ScIn2N3 (P-3m1), -1.5% biaxial strain in the (0001) plane, other dimensions held | GW (G₀W₀@HSE06) | theoretical energy gap 2.45 eV
CaIn2O4 (calcium indium oxide) (Fd-3m) | r2SCAN+D3(BJ) (remark: doubtful) | harmonic mean of the directional hole effective masses 1.799 mₑ
NbMoCuAl3 (R3m) | PET-OMAD-S (machine-learned potential) | E_form -0.30 eV/atom
MgHgZnSSe2 (Cc) | r2SCAN meta-GGA | E_form -0.87 eV/atom
Na2MgHgF6 (sodium magnesium mercury fluoride) (R3), -0.5% [1-100] uniaxial strain | HSE06 hybrid DFT | theoretical energy gap 5.03 eV
Ba4Zr3PbO12 (Im-3m), -0.8% uniaxial strain along [111] | DFT (PBEsol) (remark: without LO-TO splitting) | top zone-centre optical mode 763 cm⁻¹
Cs2Rb2BeAsP (R3m), +2.25% biaxial strain in the (0001) plane | r2SCAN meta-GGA | theoretical energy gap 1.05 eV
Ti6Sn2O (titanium tin oxide) (P-3m1) | DFT (PBEsol) | E_form -0.96 eV/atom
NaGaGeSe2S2 (C2) | DFT-LDA | cell volume per atom 24.3 Å3/atom
Hf8Ag2CuNi (I4/mmm) | HSE06 hybrid DFT | DOS within ~0.4 eV of E_F 0.412 states/eV per atom
chalcopyrite ZnGeAs2, biaxial ε_∥ = +2.4%, (110) plane | PET-OMat-S (machine-learned potential) | cell volume per atom 24.4 Å3/atom [lab value: unstrained ZnGeAs2 (I-42d): volume = 22.40 Å³/atom (diffraction)]
LaVO4 (lanthanum vanadium oxide) (I4_1/a) | r2SCAN meta-GGA | E_form -3.27 eV/atom
MgCdIn4O8 (magnesium cadmium indium oxide) (F-43m) | r2SCAN meta-GGA | cell volume per atom 13.4 Å3/atom
zinc-blende CdS (F-43m), +1% uniaxial strain along [001] | r2SCAN meta-GGA | cell volume per atom 25.5 Å3/atom [lab value: unstrained CdS (F-43m): volume = 24.81 Å³/atom (diffraction)]
AlGaTe3 (aluminum gallium telluride) (Cmc2_1) | HSE06+D3(BJ) | theoretical minimum direct band gap 1.239 eV | harmonic mean of the directional hole effective masses 0.458 mₑ | G_VRH 18.57 GPa | isotropic Young's modulus in the Voigt–Reuss–Hill (VRH) scheme 48.04 GPa | polycrystalline Poisson's ratio ν (Hill average) 0.293
BaLa (P-3m1) | DFT-LDA | cell volume per atom 41.4 Å3/atom
BeO (beryllium oxide) (Fm-3m) | AFQMC | bulk modulus 263 GPa [lab value: BeO (P63mc): bulk modulus = 220 GPa (room temperature or extrapolated to static limit)]
intermetallic Mg2Y3Al (P-3m1) | PET-OMAD-S (machine-learned potential) (remark: without LO-TO splitting) | top zone-centre optical mode 235 cm⁻¹
HfNbAsP (P6_3mc) | DFT (PBEsol) | elastic stiffness coefficient c33 254.3 GPa | elastic stiffness coefficient c44 142.3 GPa | polycrystalline Poisson's ratio ν (Hill average) 0.266 | speed of sound (longitudinal, polycrystalline) 5.553 km s⁻¹ | speed of sound (shear waves, polycrystal) 3.138 km s⁻¹ | elastic-constant Debye temperature T_D 400.4 K
KNa2P (potassium sodium phosphide) (Fm-3m) | DFT (PBEsol) | elastic stiffness coefficient c44 17.30 GPa | polycrystalline Poisson's ratio ν (Hill average) 0.251 | speed of sound (longitudinal, polycrystalline) 4.657 km s⁻¹ | speed of sound (shear waves, polycrystal) 2.687 km s⁻¹ | elastic-constant Debye temperature T_D 312.7 K
B2 LuZn | r2SCAN meta-GGA (remark: without LO-TO splitting) | top zone-centre optical mode 144 cm⁻¹
intermetallic Ru7Cu (Fm-3m) | PET-OMat-S (machine-learned potential) | cell volume per atom 13.7 Å3/atom
intermetallic RuPt2Al4 (R-3m), -2% [0001] uniaxial strain | DFT (PBEsol) (remark: without LO-TO splitting) | top zone-centre optical mode 382 cm⁻¹
Li2ZnSnS2Se2 (C2) | DFT (PBEsol) | low-frequency dielectric constant 8.8
RbAuS (rubidium gold sulfide) (P-6m2) | r2SCAN meta-GGA | cell volume per atom 26.8 Å3/atom [lab value: RbAuS (Cmcm): volume = 29.63 Å³/atom (diffraction)]
K2GeCl6 (I4/m) | DFT (PBEsol) | G_VRH 5.35 GPa | isotropic Young's modulus in the Voigt–Reuss–Hill (VRH) scheme 14.25 GPa | elastic stiffness coefficient c11 25.27 GPa | elastic stiffness coefficient c12 6.18 GPa | elastic stiffness coefficient c13 11.37 GPa
Pb3Sn3SeS5 (Cm), biaxial ε_∥ = -0.75%, (100) plane | vdW-DF3-opt1 | theoretical minimum direct band gap 0.957 eV
CsKS (cesium potassium sulfide) (R-3m) | TASK | electron band mass 0.43 mₑ
intermetallic PtPdCo3Ni (R3m) | DFT (PBEsol) | DOS within ~0.4 eV of E_F 1.340 states/eV per atom | spin polarization near the Fermi level -74.86 % | G_VRH 86.14 GPa | isotropic Young's modulus in the Voigt–Reuss–Hill (VRH) scheme 229.7 GPa | highest Γ-point phonon frequency of the simulation cell 398.6 cm⁻¹ | maximum site-projected spin moment 1.850 Bohr magnetons
PbHfO3 (P21/m) | DFT (PBEsol) | E_form -2.64 eV/atom
intermetallic TiPd2 (Fmmm) | HSE06 hybrid DFT | DOS within ~0.4 eV of E_F 0.430 states/eV per atom | highest Γ-point phonon frequency of the simulation cell 262.6 cm⁻¹
LaSeCl (F-43m) | r2SCAN meta-GGA | median optical transition energy E_med 6.153 eV